DFT results

Crystal; Symmetry; Case; Functional; Remark; Result; lab value
titanium(II) bromide; C2/m; nanosheet, layer number N = 1; r2SCAN+D3(BJ); -; E_vac − E_CBM 4.23 eV; -
AgPd₁₂Sn₃; P4/mmm; Pb replacing Sn (site 1 of 2), 1 of 6 replaced; PET-OMat-S (machine-learned potential); -; energy of substitution 0.94 eV; -
Cd₂PoS; I4̄2d; (110) facet, 8.9 Å slab; HSEsol; doubtful: it includes the strain energy of another functional's geometry; γ_surf 0.30 J/m²; -
Fe₂LaNP; Cmcm; -; HSE06; -; theoretical E_gap 0.00 eV; -
MgPd₄Sb; C2/m; neutral antisite Sb on the Pd sublattice (next to 3 Mg, 7 Pd and 2 Sb), 36-atom simulation cell, with respect to the elemental phases; TM; doubtful: it includes the strain energy of another functional's geometry; defect formation enthalpy ΔHf 0.31 eV; -
Cd₃S₃Te₂Zn₂; Cm; Hg replacing Cd (site 2 of 3), 1 of 9 replaced; WC; doubtful: it includes the strain energy of another functional's geometry; energy of substitution 0.80 eV; -
ErVO4; I41/a; (001) surface, 11.0 Å film; HSE06; -; E_vac − E_CBM 4.13 eV; -
CSi₃; Cmcm; (001) facet, 6.6 Å slab; r²SCAN; -; workfunction 4.87 eV; -
MoSe₂Te₆W₃; P6̄m2; -; rev-vdW-DF2; -; "theoretical widest band gap in the vicinity of the Fermi level 0.357 eV; theoretical E_LUMO − E_HOMO 0.357 eV"; -
hexalithium uranate; R3̄m; (101̄1) facet, 15.5 Å slab; HSE06; -; theoretical minimum vertical band gap 4.128 eV; -
Cs2InF5; P4/mmm; Sr substituting for Cs, 1 in 8; TM; -; "theoretical widest band gap in the vicinity of the Fermi level 4.842 eV; theoretical E_LUMO − E_HOMO 0.000 eV"; -
MoS₄Te₂W₂; Cm; nanosheet, layer number N = 1; rev-vdW-DF2; -; hole effective mass (harmonic mean over directions) 8.313 m0; -
2H-tin(IV) sulfide; P3̄m1; -; DD-RSH-CAM; -; "theoretical widest band gap in the vicinity of the Fermi level 2.575 eV; theoretical E_LUMO − E_HOMO 2.575 eV"; band gap = 2.28 eV (single crystal, XPS and inverse photoemission)
rhombohedral lanthanum aluminum oxide; -; Ni replacing Al, 25% Ni-doped; LDA; -; theoretical E_LUMO − E_HOMO 0.000 eV; -
PtAg3; R-3m; (11-20) surface, 7.0 Å film; PBEsol; -; γ_surf 1.48 J/m²; -
Hf₆TiZr₂; Amm2; -; r2SCAN+rVV10; -; ΔHf 0.04 eV/atom; -
PdPt₂Zn₄; I4/mmm; Li replacing Zn, 1 of 16 replaced; r²SCAN; -; DOS within ~0.4 eV of EF 0.264 states/eV per atom; -
AgGaTe2; I-42d; In substituting for Ga, 1 in 8; r²SCAN; -; energy of substitution -0.09 eV; -
ISbZn; C2/c; Ag replacing Zn, 1 of 10 replaced; HSE06+D3(BJ); -; "theoretical widest band gap in the vicinity of the Fermi level 0.686 eV; theoretical E_LUMO − E_HOMO 0.000 eV"; -
BaPbCa2SbBiS; I4mm; -; PBEsol; -; "hole effective mass (harmonic mean over directions) 0.264 m0; highest Gamma-point phonon wavenumber of the calculated cell 372.9 1/cm"; -
UTcC2; Pnma; -; HSE06; -; theoretical E_gap 0.00 eV; -
KRhTe₂; R3m; -; PBEsol; -; theoretical E_gap 0.39 eV; -
CMoTi; R3m; B replacing C (site 2 of 2), 1 of 8 replaced; HSE06; -; DOS within ~0.4 eV of EF 0.516 states/eV per atom; -
C₈NbTa₃Ti₄; P1̄; -; PBEsol+DMFT; -; "maximum PM-phase persistent d-shell moment 0.054 Bohr magnetons; maximum short-time (τ = 0) d-shell moment 1.645 Bohr magnetons"; -